Calculated properties

Compound	Space group	Method	Bulk modulus B0 [GPa]	experiment
CaCuO2	P4/mmm	PBEsol	134	bulk modulus 96 GPa